{"compound": "trigonal RbYVCl6", "space_group": "P-31c, No. 163", "method": "r2SCAN+U+rVV10", "mean atomic volume [Å³ per atom]": 31}
{"compound": "Ba4NpSe6", "space_group": "R-3c", "method": "r2SCAN+rVV10", "mean atomic volume [Å³ per atom]": 33}
{"compound": "monoclinic K3LuF6", "space_group": "C2/m, No. 12", "method": "r2SCAN meta-GGA", "mean atomic volume [Å³ per atom]": 18}
{"compound": "hexagonal Ti3AuC2", "space_group": "P63/mmc, No. 194", "method": "r2SCAN meta-GGA", "mean atomic volume [Å³ per atom]": 13}
{"compound": "monoclinic CuV2Se4", "space_group": "Pm, No. 6", "method": "r2SCAN meta-GGA", "mean atomic volume [Å³ per atom]": 20}
{"compound": "BaAg2SiTe2S2", "space_group": "Fmm2", "method": "r2SCAN+rVV10", "mean atomic volume [Å³ per atom]": 27}
{"compound": "Cu8ZnAl4", "space_group": "Pmm2", "method": "r2SCAN meta-GGA", "mean atomic volume [Å³ per atom]": 13}
{"compound": "C19H14FN3O3", "space_group": "P-1", "method": "r2SCAN+rVV10", "mean atomic volume [Å³ per atom]": 10}
{"compound": "Rb2AuGaCl6", "space_group": "P1", "method": "r2SCAN+rVV10", "mean atomic volume [Å³ per atom]": 30}
{"compound": "orthorhombic Ba4AgO", "space_group": "Cmcm, No. 63", "method": "r2SCAN meta-GGA", "mean atomic volume [Å³ per atom]": 45}
{"compound": "tetragonal ordered SrIn0.5Al0.5", "space_group": "P4/mmm, No. 123", "method": "r2SCAN meta-GGA", "mean atomic volume [Å³ per atom]": 32}
{"compound": "orthorhombic LaNi2Ga3", "space_group": "Cmcm, No. 63", "method": "r2SCAN meta-GGA", "mean atomic volume [Å³ per atom]": 17}
{"compound": "monoclinic NaFe2Cl8", "space_group": "C2/m, No. 12", "method": "r2SCAN+U+rVV10", "mean atomic volume [Å³ per atom]": 28}
{"compound": "LiTlCuF6", "space_group": "P-31c", "method": "r2SCAN meta-GGA", "mean atomic volume [Å³ per atom]": 12}
{"compound": "monoclinic LaCoB5O10", "space_group": "P21/c, No. 14", "method": "r2SCAN+U", "mean atomic volume [Å³ per atom]": 9, "lab value": "volume 9.59 Å³/atom (diffraction)"}
{"compound": "orthorhombic Np2O(PO4)2", "space_group": "Cmce, No. 64", "method": "r2SCAN meta-GGA", "mean atomic volume [Å³ per atom]": 16}